With DFT-r2SCAN, we obtain for TcPd2 [Immm] a maximum local magnetic moment of 1.15 Bohr magnetons, a magnetization of 0.00 T, a magnitude of the spin polarisation of the Fermi-level density of states of 0.00 % and an energy change from FM to the most stable non-FM ordering of -17 meV per magnetic atom.
With DFT-r2SCAN, we obtain for K₅(CN₂)₃ [#229] (remark: the magnetic order is undecided) a maximum local magnetic moment of 0.07 Bohr magnetons, a magnetization of 0.05 T and a magnitude of the spin polarisation of the Fermi-level density of states of 100 %.
With DFT-r2SCAN, we obtain for Mn8Ni9Al18Bi [C2/m] (remark: the magnetic order is undecided) a maximum local magnetic moment of 3.37 Bohr magnetons, a magnetization of 0.60 T, a magnitude of the spin polarisation of the Fermi-level density of states of 13 % and an energy change from FM to the most stable non-FM ordering of 1 meV per magnetic atom.
With DFT-r2SCAN, we obtain for Cr₂AlC MAX phase [#194] a maximum local magnetic moment of 1.32 Bohr magnetons, a magnetization of 0.00 T, a magnitude of the spin polarisation of the Fermi-level density of states of 0.00 % and an energy change from FM to the most stable non-FM ordering of -74.5 meV per magnetic atom.
With DFT-r2SCAN, we obtain for Ba7Ru16VO48 [P31m] (remark: the magnetic order is undecided) a maximum local magnetic moment of 1.39 Bohr magnetons and a magnetization of 0.03 T.
Calculations on ordered Ga₀.₈₇₅Al₀.₁₂₅MoO₄ [#42] with r2SCAN+U yield a maximum local magnetic moment of 0.54 Bohr magnetons, a magnetization of 0.00 T and an energy change from FM to the most stable non-FM ordering of -8 meV per magnetic atom.
With r2SCAN+U, we obtain for Na2Ni3O5 [P-1] a maximum local magnetic moment of 1.67 Bohr magnetons, a magnetization of 0.00 T and an energy change from FM to the most stable non-FM ordering of -42 meV per magnetic atom.
Calculations on FeAlB [#51] with DFT-r2SCAN yield a maximum local magnetic moment of 1.53 Bohr magnetons, a magnetization of 0.26 T, a magnitude of the spin polarisation of the Fermi-level density of states of 21 % and an energy change from FM to the most stable non-FM ordering of -17 meV per magnetic atom.
Calculations on USi₃ [#221] with DFT-r2SCAN yield a maximum local magnetic moment of 1.07 Bohr magnetons, a magnetization of 0.00 T, a magnitude of the spin polarisation of the Fermi-level density of states of 0.00 % and an energy change from FM to the most stable non-FM ordering of -34 meV per magnetic atom.
Calculations on Be₁₅RuO₁₆ [#8] with DFT-r2SCAN yield a maximum local magnetic moment of 1.14 Bohr magnetons, a magnetization of 0.00 T and an energy change from FM to the most stable non-FM ordering of -2 meV per magnetic atom.
Calculations on LiV2F6 [P42/mnm] with DFT-r2SCAN yield a maximum local magnetic moment of 1.91 Bohr magnetons, a magnetization of 0.58 T, a magnitude of the spin polarisation of the Fermi-level density of states of 100 % and an energy change from FM to the most stable non-FM ordering of 14 meV per magnetic atom.
With DFT-r2SCAN, we obtain for LiCu₂O₂ [#62] a maximum local magnetic moment of 0.61 Bohr magnetons, a magnetization of 0.00 T and an energy change from FM to the most stable non-FM ordering of -6 meV per magnetic atom. Experiment gives it an ordered moment of 0.85 μB (for Cu, give or take 0.15, the largest in an elliptical helix, the least 0.45 μB, at 12 K, by NMR and neutron diffraction, on a single crystal).